[SCAN] PdPtSn2S8 [P-1], +1.2% isotropic strain within the (100) plane: calculated smallest direct gap = 1.174 eV
[PBE0] CdI2-type HfS2: calculated band gap = 2.73 eV; vs lab value: band gap 1.96 eV (1T octahedral layered)
[DFT (PBEsol)] Sn3SiGe4 [Cm], 2 GPa: density of states within about 0.2 eV of the Fermi level = 0.118 states/eV per atom
[r2SCAN meta-GGA] Ba2TiPtO6 [Fm-3m]: calculated smallest direct gap = 1.198 eV
[PET-MAD-S 1.6 (machine-learned potential)] CaPd2Ga3 [P6/mmm] (remark: without LO-TO splitting): highest zone-center phonon = 244 cm⁻¹
[AM05] Sr2ZnGa3Al4 [P-4m2]: volume = 20.6 Å³ per atom
[r2SCAN meta-GGA] RbBeAs [P-6m2]: volume = 24.4 Å³ per atom
[PET-OMat-S (machine-learned potential)] Nb2FePtSn2 [I-42d] (remark: without LO-TO splitting): highest zone-center phonon = 264 cm⁻¹
[HSEsol] NiV [Pm-3m]: magnetic moment = 1.50 μB per atom
[HSE06 hybrid DFT] Ag2Au2Al [C2/m]: calculated band gap = 0.00 eV
[r²SCAN+D3(BJ)+SOC] InScAl3N5 [R3m], +1.2% [0001] uniaxial strain: calculated smallest direct gap = 1.859 eV
[DFT (PBEsol)] In3Al4P3As4 [R3m]: transverse speed of sound in a polycrystal = 2.904 km/s, elastic Debye temperature = 334.6 K